Calculated properties

Crystal	Space group	System	Theory	Remark	ω_max(Γ) [cm-1]	experiment
orthorhombic In3SbS2	Immm	P = 0.5 GPa	PBEsol	without LO-TO splitting	191	-
hexagonal ZnHf4InC2	P-6m2	-	PBEsol	without LO-TO splitting	602	-
rhombohedral CdZnIn4O8	R3m	-	r2SCAN	without LO-TO splitting	634	-
trigonal ordered Sn0.125Ge0.75Si0.125	P3m1	-	PET-MAD-S 1.6 (machine-learned potential)	without LO-TO splitting	365	-
cubic MgHfFe4	F-43m	-	HISS	doubtful; without LO-TO splitting	272	-
BN	F-43m	-1% uniaxial strain along [111]	r2SCAN	without LO-TO splitting	1072	unstrained BN (zinc blende, F-43m): highest zone-centre phonon = 1055 cm⁻¹ (UV Raman)
orthorhombic SrSn4Se5	Immm	-3% strain applied along the [010] axis	r2SCAN	without LO-TO splitting	214	-
Co2Si	Fm-3m	-	HSE06	without LO-TO splitting	466	-
IrGe	P213	-	MACE-MPA-0 (machine-learned potential)	without LO-TO splitting	194	-
tetragonal dimanganese boride	I4/mcm	-	PBEsol	without LO-TO splitting	636	-
rhombohedral Ba3Sb2S4Te2	R-3m	-	r²SCAN+rVV10	without LO-TO splitting	259	-
cubic N2H8AtCl	F-43m	P = 6 GPa	r²SCAN+D3(BJ)	without LO-TO splitting	3225	-
rock-salt cadmium(II) sulfide	Fm-3m	+1.5% strain applied along the [001] axis	PBEsol	without LO-TO splitting	152	CdS (F-43m): highest zone-centre phonon = 246 cm⁻¹ (film, 4.1 nm, 100 K, in situ resonant Raman)
L12 Ni3Ge	-	biaxial ε∥ = -4.5%, (111) plane	r2SCAN	without LO-TO splitting	368	-
monoclinic LiAgAsCl6	C2	-	PBEsol	without LO-TO splitting	327	-
orthorhombic indium(II) sulfide	Pnnm	biaxial ε∥ = -1.5%, (010) plane	r2SCAN	without LO-TO splitting	337	unstrained InS (Pnnm): highest zone-centre phonon = 317.6 cm⁻¹ (single crystal, 300 K, Raman scattering)
trigonal In2GaAlP4	P3m1	P = 8 GPa	r2SCAN	without LO-TO splitting	486	-
cubic BaSrMgMoO6	F-43m	-	r²SCAN+D3(BJ)	without LO-TO splitting	817	-
ScPd	Pm-3m	-	PBEsol	without LO-TO splitting	168	-
NaNbF6	Fm-3m	-	PBEsol	without LO-TO splitting	678	-
rhombohedral Zn5SSe3Te	R3m	-	PBEsol	without LO-TO splitting	317	-
CdTiTeO6	P312	-	HSE06	without LO-TO splitting	718	-
rhombohedral Ca3La2	R-3m	-	PET-OMat-S (machine-learned potential)	without LO-TO splitting	144	-
monoclinic Cs2TeSOF4	Cm	-	r2SCAN	without LO-TO splitting	811	-
orthorhombic FrCs3I4	Cmmm	-	HSEsol	without LO-TO splitting	65	-
tetragonal Cu4ZrS4	I-42m	biaxial ε∥ = -1.6%, (110) plane	r2SCAN	without LO-TO splitting	448	-
orthorhombic Sc2HfO4	Cmmm	-	r2SCAN	without LO-TO splitting	520	-
triclinic ordered GaSe0.75S1.25	P1	biaxial ε∥ = -1.2%, (001) plane	PBEsol	without LO-TO splitting	384	-
tetragonal In2Al2PAs3	P-4m2	biaxial ε∥ = +1%, (110) plane	PBEsol+D4	without LO-TO splitting	371	-
orthorhombic iodine bromide	Cmcm	-	HSE06+D3	without LO-TO splitting	187	-
Rh2O3(II)-type indium sesquioxide	-	biaxial ε∥ = +1.5%, (001) plane	PBEsol	without LO-TO splitting	596	In2O3 (Ia-3): highest zone-centre phonon = 636 cm⁻¹ (at 10 K, by Raman spectroscopy, on a single crystal)
GaPSiTe	P3m1	-	rev-vdW-DF2	without LO-TO splitting	427	-